As measured, unstrained BaZrO3 (cubic, Pm-3m) has a density of 6.26 g/cm³ (theoretical density). With DFT (r2SCAN), we obtain for cubic BaZrO3 (space group Pm-3m) (-1% uniaxial strain along [001]) a density of 6.212 g/cm³, a mean distance to the nearest neighbour of 2.268 Å, a shortest distance from O to its first shell of neighbours of 2.082 Å, a longest distance from O to its first shell of neighbours of 2.107 Å and a mean transverse strain of 0.215 %.
With hybrid DFT (HSE06), we obtain for cubic AlO6Pb2Ta (space group Fm-3m) a density of 9.909 g/cm³, a mean distance to the nearest neighbour of 2.105 Å, a lattice constant a of 7.838 Å and a mean distance from Pb to its 12 nearest neighbours of 2.771 Å.
When unstrained CaTe (B1, Fm-3m) is measured, the density is 4.33 g/cm³. With DFT (PBEsol), we obtain for rock-salt CaTe (space group Fm-3m) (-1.2% biaxial strain parallel to (001)) a density of 4.548 g/cm³, a mean distance to the nearest neighbour of 3.112 Å, a shortest distance from Te to its first shell of neighbours of 3.112 Å, a longest distance from Te to its first shell of neighbours of 3.161 Å and a strain normal to the (001) plane of 0.356 %.
Calculations on tetragonal In2Pd3 (space group I4/mmm) with DFT (r2SCAN) yield a density of 10.77 g/cm³, a mean distance to the nearest neighbour of 2.749 Å, a lattice constant a of 3.322 Å, a lattice constant c of 15.33 Å and a mean distance from the In site to its 8 nearest neighbours of 2.793 Å.
As measured, TlSbF6 (R-3) has c = 7.95 Å (powder X-ray diffraction). With DFT (r2SCAN), we obtain for TlSbF6 (space group R-3) a density of 5.660 g/cm³, a mean distance to the nearest neighbour of 2.030 Å, a lattice constant c of 7.719 Å and a mean distance from the Sb site to its 6 nearest neighbours of 1.898 Å.
Calculations on Cd2Hg2SSe3 (space group P3m1) with DFT (r2SCAN) yield a density of 6.560 g/cm³, a mean distance to the nearest neighbour of 2.627 Å, a lattice constant a of 4.311 Å, a lattice constant c of 14.08 Å and a mean distance from the Hg site to its 4 nearest neighbours of 2.652 Å.
With DFT (r2SCAN), we obtain for trigonal CaMg2Se3 (space group P-3m1) a density of 4.049 g/cm³, a mean distance to the nearest neighbour of 2.783 Å, a lattice constant a of 3.975 Å, a lattice constant c of 9.757 Å and a mean distance from the Se site to its 6 nearest neighbours of 2.815 Å.
Calculations on tetragonal OsTl2 (space group I4/mmm) with DFT (r2SCAN) yield a density of 15.10 g/cm³, a mean distance to the nearest neighbour of 2.889 Å, a lattice constant a of 3.181 Å and a mean distance from the Tl site to its 14 nearest neighbours of 3.360 Å.
Calculations on Rb2NaGaI4 (space group P2/m) with DFT (r2SCAN) yield a density of 3.776 g/cm³, a mean distance to the nearest neighbour of 3.406 Å, a lattice constant a of 8.509 Å, a lattice constant b of 4.896 Å, a lattice constant c of 8.615 Å and a β of the conventional cell of 109.1 °.
With DFT (r2SCAN), we obtain for cubic Ge2Zn (space group Fm-3m) a density of 6.092 g/cm³, a mean distance to the nearest neighbour of 2.652 Å, a lattice constant a of 6.124 Å and a mean distance from the Ge site to its 4 nearest neighbours of 2.652 Å.
Experimentally, CoCu2Se4Si (orthorhombic, Pmn21) has a density of 5.32 g/cm³ (calculated from X-ray cell). With DFT (PBEsol), we obtain for orthorhombic CoCu2Se4Si (space group Fmm2) a density of 5.509 g/cm³, a mean distance to the nearest neighbour of 2.341 Å, a lattice constant a of 7.652 Å, a lattice constant b of 7.671 Å, a lattice constant c of 10.89 Å and a mean distance from the Co site to its 4 nearest neighbours of 2.345 Å.
With DFT (PBEsol), we obtain for SrMn2As2 (space group P-3m1) (remark: not the ground state) a density of 5.914 g/cm³, a mean distance to the nearest neighbour of 2.500 Å, a lattice constant a of 3.940 Å, a lattice constant c of 7.254 Å and a mean distance from the As site to its 4 nearest neighbours of 2.391 Å.
Calculations on InSn2Sb (space group R3m) with DFT (r2SCAN) yield a density of 6.785 g/cm³, a mean distance to the nearest neighbour of 3.070 Å, a lattice constant a of 4.137 Å, a lattice constant c of 23.48 Å and a mean distance from the In site to its 6 nearest neighbours of 3.109 Å.
With hybrid DFT (HSE06), we obtain for Mg2CdZnSe4 (space group R3m) a density of 4.296 g/cm³, a mean distance to the nearest neighbour of 2.547 Å, a lattice constant a of 4.197 Å, a lattice constant c of 41.22 Å and a mean distance from the Se site to its 4 nearest neighbours of 2.573 Å.
Calculations on orthorhombic Co6Pd3Rh (space group Amm2) with DFT (PBEsol) yield a density of 10.62 g/cm³, a mean distance to the nearest neighbour of 2.483 Å, a lattice constant a of 3.710 Å, a lattice constant b of 3.709 Å, a lattice constant c of 17.63 Å and a mean distance from Rh to its 12 nearest neighbours of 2.655 Å.
Calculations on monoclinic ORa4S3 (space group C2/m) with DFT (r2SCAN) yield a density of 6.562 g/cm³, a mean distance to the nearest neighbour of 3.090 Å, a lattice constant a of 17.15 Å, a lattice constant b of 4.366 Å, a lattice constant c of 7.638 Å and a β of the conventional cell of 115.9 °.